Simulation summary

Crystal	Space group	Case	Functional	Remark	Result	lab value
germanium diphosphide (GeP2)	No. 205	under an applied pressure of 16 GPa	DFT-PBEsol	-	minimum optical phonon frequency ω_min at the Γ point (imaginary modes negative) 85.04 cm^-1	-
Ba2TlIO6	No. 148	-	AM05	-	⟨ε∞⟩ 4.692; direction-averaged n(0) 2.166; ne − no -0.073	-
cadmium metaphosphate (CdP2O6)	No. 162	-	DFT-PBEsol	-	electron effective mass 0.37 m_0	-
Ga5Al3N7P	No. 156	-	DFT-PBEsol	without LO-TO splitting	highest-frequency Γ mode without LO–TO splitting 775 cm^-1	-
CsRbNa4Cu2S4	No. 65	-	BEEF-vdW	-	formation energy from the elements -1.00 eV/atom	-
Cd5SSeTe3	No. 160	-	DFT (r2SCAN)	without LO-TO splitting	highest-frequency Γ mode without LO–TO splitting 270 cm^-1	-
MgCdZnTe3	No. 160	-	HSEsol	-	bulk modulus B0 44 GPa	-
hexagonal lanthanum sesquioxide	-	uniaxial strain ε = -1% along [1-100]	DFT (r2SCAN)	without LO-TO splitting	highest-frequency Γ mode without LO–TO splitting 443 cm^-1	unstrained La2O3 (P-3m1): highest zone-centre phonon = 408 cm⁻¹ (single crystal, Raman spectroscopy)
Rb2VF4	No. 139	-	LC-ωPBE	-	G_Hill 21.68 GPa; E_VRH 55.58 GPa; largest atomic spin magnetic moment 2.446 Bohr magnetons; Poisson's ratio from the Hill-averaged bulk and shear moduli 0.282; polycrystalline P-wave velocity 4.211 km s⁻¹; vt (polycrystal) 2.321 km s⁻¹	-
Si2CGe	No. 31	uniaxial strain ε = +2.4% along [010]	DFT (r2SCAN)	-	calculated energy band gap 0.00 eV	-
Ru2Cu2Co	No. 71	-	PBEsol+DMFT	-	highest long-lived on-site d-electron moment in the paramagnetic (PM) phase 0.649 Bohr magnetons; max. d-shell μ_inst 1.607 Bohr magnetons; ratio of the quasiparticle effective mass to the band mass 1.603	-
Ba2CuPdSn6	No. 38	-	DFT-PBEsol	-	density of states within about 0.4 eV of the Fermi energy 0.340 states/eV per atom; G_Hill 28.96 GPa; E_VRH 74.76 GPa; highest zone-center phonon frequency of the computed cell 183.1 cm^-1; mixing enthalpy with respect to I4mm BaPdSn3 and I4mm BaCuSn3 -2.534 meV/atom; Poisson's ratio from the Hill-averaged bulk and shear moduli 0.291	-